Calculated properties

Compound; Symmetry; Case; Functional; Mean atomic volume [Å^3/atom]; experiment
GeSiTe₃; C2/c; -; r2SCAN+rVV10; 35; -
HfNbO4; I41md; -; r2SCAN meta-GGA; 12; -
Sc₄CoNi₂; R-3m; -; r2SCAN meta-GGA; 17; -
Mg₂Au₃Ga; P-3m1; -; r2SCAN meta-GGA; 17; -
Pb₉TiO₁₁; P4; spin polarization neglected; r2SCAN+rVV10; 18; -
Ag₃BiTe₄; P-1; -; r2SCAN+rVV10; 27; -
CaPt₃Cu₂; P6/mmm; -; r2SCAN meta-GGA; 17; -
Mn₂FeGe₃; P3; -; r2SCAN meta-GGA; 14; -
ScHfN₂; C2/m; -; r2SCAN meta-GGA; 11; -
Ag₂ZnGeS₄; I-42m; -; r2SCAN meta-GGA; 21; -
Mg₁₂CTe₈Se₄; P1; spin polarization neglected; r2SCAN+rVV10; 29; -
tungsten dinitride; P6₄22; -; r2SCAN meta-GGA; 21; WN2 (R-3m): volume 13.18 Å³/atom (diffraction)